Computed values

crystal  symmetry  system  method  remark  result  expt.
ordered Ni2Ge0.5Si0.5  Pmn2_1  +2% uniaxial strain along [010]  PET-MAD-S 1.6 (machine-learned potential)  -  V/N 11.2 Å3/atom  -
Sb3As  R-3m  -  GGA-PBE  -  V/N 29.8 Å3/atom  -
cubic perovskite RbNiF3  -  -  PBE+U  -  conduction-band effective mass 2.32 m_e  -
Co2NiSi6  P-3m1  -0.5% biaxial strain in the (0001) plane  GGA-PBEsol  -  V/N 12.5 Å3/atom  -
Ge3Bi2Te6  R3m  -  DFT-LDA  -  V/N 29.1 Å3/atom  volume = 28.37 Å³/atom (diffraction)
ordered Cd0.5Zn0.5S  P3m1  +4.5% biaxial strain in the (0001) plane  GLLB-SC  -  calculated minimum direct band gap 2.388 eV  -
Al2InGaO6  R3  +2% biaxial strain in the (0001) plane, other dimensions held  GGA-PBE  doubtful  hole effective mass (harmonic mean over directions) 1.826 m_e  -
MnCoS  F-43m  -  RPBE  -  net spin moment 1.33 Bohr magnetons per atom  -
MnFeO3  R3c  -  WC  not the ground state; doubtful  mean density of states in a window of roughly ±0.2 eV centred on EF 1.172 states/eV per atom; DOS spin polarization near EF -1.03 %  -
Rb2Sn2O5  P4/mmm  -2.4% uniaxial strain along [100]  GGA-PBE  -  V/N 16.8 Å3/atom  -
Na2CO3  C2/m  +0.75% biaxial strain in the (001) plane  GGA-PBE  -  V/N 12.1 Å3/atom  unstrained Na2CO3 (C2/m): volume = 11.52 Å³/atom (diffraction)
In2GaAs2Sb  P-3m1  -  r²SCAN  -  mean density of states in a window of roughly ±0.2 eV centred on EF 0.428 states/eV per atom  -
Mn2FePd3  Pmmm  -  GGA-PBEsol  not the ground state; doubtful  net spin moment 1.95 Bohr magnetons per atom  -
BaAuInAs2  P3m1  +3% uniaxial strain along [0001], other dimensions held  MACE-MPA-0 (machine-learned potential)  -  lowest optical-branch frequency at the BZ center (negative for an imaginary mode) 43.48 cm^-1  -
ordered Cd0.5Hg0.5S0.5Te0.5  P3m1  -  AM05  -  calculated E_gap 0.00 eV  -
SnCSi  Cm  -  GGA-PBEsol  -  mass density 5.303 g cm⁻³; mean nearest-neighbour distance 1.903 Å; a-axis length 11.82 Å; lattice parameter b 3.301 Å; lattice constant c 5.560 Å; ∠(a, c) of the conventional cell 113.5 degrees  -
NbMoS4  R3m  -  GFN1-xTB (tight binding)  -  lowest optical-branch frequency at the BZ center (negative for an imaginary mode) 19.68 cm^-1  -
Si2CO6  C2  -  MACE-MPA-0 (machine-learned potential)  -  lowest optical-branch frequency at the BZ center (negative for an imaginary mode) 132.5 cm^-1  -
Sn4Si3C  Pm  -  PET-OMAD-S (machine-learned potential)  -  enthalpy of formation 0.24 eV atom⁻¹  -
ordered Cd0.25Zn0.75O  Cm  -  r²SCAN  -  mass density 5.978 g cm⁻³; mean nearest-neighbour distance 1.998 Å; a-axis length 12.19 Å; lattice parameter b 3.318 Å; lattice constant c 5.780 Å; ∠(a, c) of the conventional cell 117.8 degrees  -
TiGeSi2O8  Immm  +2% biaxial strain in the (100) plane  DFT-LDA  -  hole effective mass (harmonic mean over directions) 1.657 m_e  -
Pb2FeTaO6  Fm-3m  +1% uniaxial strain along [111]  GGA-PBEsol  not the ground state  V/N 12.7 Å3/atom  -
GeBi2SeTe3  Imm2  -  r²SCAN  -  calculated minimum direct band gap 0.196 eV  -
Os2B3C  Pmn2_1  at 4 GPa  GGA-PBE  -  V/N 9.0 Å3/atom  -
LiNbS3  R-3  -  GGA-PBEsol  -  calculated E_gap 0.88 eV  -
MgNi2O3  P-3m1  -2% biaxial strain in the (0001) plane  PET-OMat-S (machine-learned potential)  -  strain energy 8.213 meV/atom; average in-plane stress (tensile positive) -7.104 GPa  -
VTa2NbO8  Cmmm  -3% biaxial strain in the (010) plane  GGA-PBEsol  -  mean density of states in a window of roughly ±0.4 eV centred on EF 0.442 states/eV per atom; DOS spin polarization near EF 24.68 %; largest on-site spin moment 1.837 μ_B; average in-plane stress (tensile positive) -18.77 GPa  -
ordered Ba0.25Sr0.25Ca0.5TiO3  I4/mmm  -  GGA-PBE  -  conduction-band effective mass 0.58 m_e  -
MgO  -  +1.6% biaxial strain in the (111) plane  GGA-PBE  -  relative permittivity εr (electronic contribution, averaged over directions) 3.202; n_avg (long-wavelength limit, mean over directions) 1.789; birefringence (ne − no) -0.009  unstrained MgO (NaCl type, Fm-3m): electronic permittivity = 3; unstrained MgO (periclase, Fm-3m): refractive index = 1.74 (visible light)
MgCdZn6O8  Cm  +1% biaxial strain in the (001) plane  PBE0@PBE  -  calculated minimum direct band gap 3.208 eV  -
Sc2In2AlN5  Cm  -  GGA-PBEsol  -  conduction-band effective mass 0.56 m_e  -
MgGaAlSe4  I-4  at 2 GPa  GGA-PBEsol  -  V/N 23.8 Å3/atom  -